{"compound": "Cd₄S₃Sn₂Te₃", "space_group": "P3m1", "method": "PET-OMAD-S (machine-learned potential)", "volume per atom [A^3/atom]": 24}
{"compound": "NbRh₅V₄", "space_group": "P4/mmm", "system": "uniaxial strain ∥ [100]: +2.4%", "method": "DFT (PBEsol)", "volume per atom [A^3/atom]": 14}
{"compound": "Mn2IrO4", "space_group": "Cmmm", "method": "DFT (r2SCAN)", "volume per atom [A^3/atom]": 11}
{"compound": "CsHMoO₉Sb₂", "space_group": "P2₁/c", "method": "DFT (r2SCAN)", "volume per atom [A^3/atom]": 16}
{"compound": "Fr5BrClI3", "space_group": "P1", "system": "Cm order with 37% unlike pairs", "method": "DFT (r2SCAN)", "volume per atom [A^3/atom]": 56}
{"compound": "Al₄Ge₂PtSc₂", "space_group": "I4/mmm", "method": "DFT (PBEsol)", "volume per atom [A^3/atom]": 18}
{"compound": "Ga₁₂W", "space_group": "Im3̄", "method": "AM05", "volume per atom [A^3/atom]": 16}
{"compound": "Au₃Cu₇", "space_group": "C2/m", "method": "hybrid DFT (HSE06)", "volume per atom [A^3/atom]": 14}
{"compound": "Ba2GeO4", "space_group": "P21/c", "method": "DFT (PBEsol)", "volume per atom [A^3/atom]": 17}
{"compound": "CoTa₅W₄", "space_group": "P4/mmm", "method": "PET-OMat-S (machine-learned potential)", "volume per atom [A^3/atom]": 17}
{"compound": "CdSnS", "space_group": "P3m1", "system": "-1.2% biaxial strain in the (0001) plane", "method": "CHGNet 0.3.0 (machine-learned potential)", "volume per atom [A^3/atom]": 24}
{"compound": "cinnabar-type mercury monoxide", "system": "uniaxial strain ∥ [112̄0]: +2%", "method": "r2SCAN+D3(BJ)", "remark": "doubtful: two programs disagree under rev-vdW-DF2", "volume per atom [A^3/atom]": 16, "observed": "unstrained HgO (Imm2): volume 16.13 Å³/atom (diffraction)"}
{"compound": "Cd₅OTe₄", "space_group": "I4̄m2", "system": "uniaxial strain ∥ [001]: -1.2%", "method": "DFT (PBEsol)", "volume per atom [A^3/atom]": 29}
{"compound": "Ba₂S₂SeTe", "space_group": "Pm", "method": "rev-vdW-DF2", "volume per atom [A^3/atom]": 31}
{"compound": "RuV₇", "space_group": "I4/mmm", "method": "DFT-LDA", "volume per atom [A^3/atom]": 13}
{"compound": "Ag₄AlGa₅", "space_group": "P4/mmm", "method": "DFT (PBEsol)", "volume per atom [A^3/atom]": 17}